Calculated properties

Task: estimate the r2SCAN result for Cd2Zr3 (I4/mmm).
Answer: volume 22 Å³ per atom

Task: estimate the r²SCAN+rVV10 result for TeSeO4 (Cc).
Answer: volume 16 Å³ per atom
Experimentally, TeSeO4 (P1) has a volume of 15.14 Å³/atom (diffraction).

Q: What does r2SCAN give for CaPd5P (P4/mmm)?
A: The volume is 16 Å³ per atom.

Task: estimate the r2SCAN result for In4PdLa (Cmcm).
Answer: volume 24 Å³ per atom

Q: What does r2SCAN give for titanium(II) hydride (P-62m)?
A: The volume is 7 Å³ per atom.
Experimentally, TiH2 (Fm-3m) has a volume of 7.42 Å³/atom (diffraction).

Task: estimate the r²SCAN+rVV10 result for PbI2 (Pn-3m).
Answer: volume 58 Å³ per atom
In experiments on PbI2 (R-3m), the volume is 41.84 Å³/atom (diffraction).

Task: estimate the r²SCAN+D4 result for ZrCu2Cl6 (R-3).
Answer: volume 23 Å³ per atom

Task: estimate the r2SCAN result for Na2SbAsF12 (P312).
Answer: volume 14 Å³ per atom

Q: What does optB86b-vdW give for TlGe3TeBr5 (P3m1)?
A: The volume is 30 Å³ per atom.

Task: estimate the r2SCAN result for Hf2NiIr4Pt (P4/mmm).
Answer: volume 15 Å³ per atom

Q: What does r2SCAN give for Ga3CuY2 (P3m1)?
A: The volume is 20 Å³ per atom.

Q: What does r2SCAN give for WHfMgO6 (P312)?
A: The volume is 11 Å³ per atom.

Task: estimate the r2SCAN result for SrLi6Si (R-3m).
Answer: volume 22 Å³ per atom

Q: What does r²SCAN+rVV10 give for BiPbCsS3 (P3m1)?
A: The volume is 29 Å³ per atom.

Task: estimate the r²SCAN+rVV10 result for K2LuF5 (Cmcm).
Answer: volume 16 Å³ per atom

Q: What does r²SCAN+rVV10 give for Sb3AsO6 (P-1)?
A: The volume is 17 Å³ per atom.

Q: What does r2SCAN give for AlSi2P (Pmm2)?
A: The volume is 20 Å³ per atom.

Task: estimate the r2SCAN result for MoUB2 (Pnma).
Answer: volume 13 Å³ per atom

Q: What does r2SCAN give for Hg6Si2O7 (C2/m)?
A: The volume is 17 Å³ per atom.
As measured, it has a volume of 16.74 Å³/atom (diffraction).

Task: estimate the r2SCAN result for Ba3OBr4 (Amm2).
Answer: volume 34 Å³ per atom

Task: estimate the r2SCAN result for Au2Li (Immm).
Answer: volume 16 Å³ per atom

Task: estimate the r2SCAN result for Sn4Sr (Cmcm).
Answer: volume 29 Å³ per atom
When it is measured, the volume is 28.32 Å³/atom (293 K, diffraction).

Q: What does r²SCAN+rVV10 give for CrSeBr (Amm2)?
A: The volume is 23 Å³ per atom.

Task: estimate the PBEsol result for InGe3Si6 (I-4m2).
Answer: volume 22 Å³ per atom

Task: estimate the r2SCAN result for PbSb (Pm-3m).
Answer: volume 29 Å³ per atom

Task: estimate the PBEsol result for PtLi2O2 (Immm).
Answer: volume 10 Å³ per atom

Q: What does rev-vdW-DF2 give for Na4OI2 (I4/mmm)?
A: The volume is 25 Å³ per atom.
Experimentally, Na4OI2 (I4/mmm) has a volume of 24.67 Å³/atom (diffraction).

Task: estimate the r2SCAN result for Ba2GaAs2I (P-4m2).
Answer: volume 34 Å³ per atom

Task: estimate the r2SCAN result for Sr3LiSbO6 (R-3c).
Answer: volume 14 Å³ per atom

Task: estimate the r2SCAN result for thorium nitride bromide (P4/nmm).
Answer: volume 22 Å³ per atom

Q: What does r²SCAN+rVV10 give for Sn2Lu (Cmcm)?
A: The volume is 25 Å³ per atom.

Task: estimate the r²SCAN+rVV10 result for GaSnO4B (Pnma).
Answer: volume 12 Å³ per atom